How well do first-principles methods describe Cs2Pd3USe6 (Fmmm)?

Volume
- calculated, r2SCAN+rVV10: 28.9 Å³/atom
- lab: 28.64 Å³/atom (100 K, diffraction)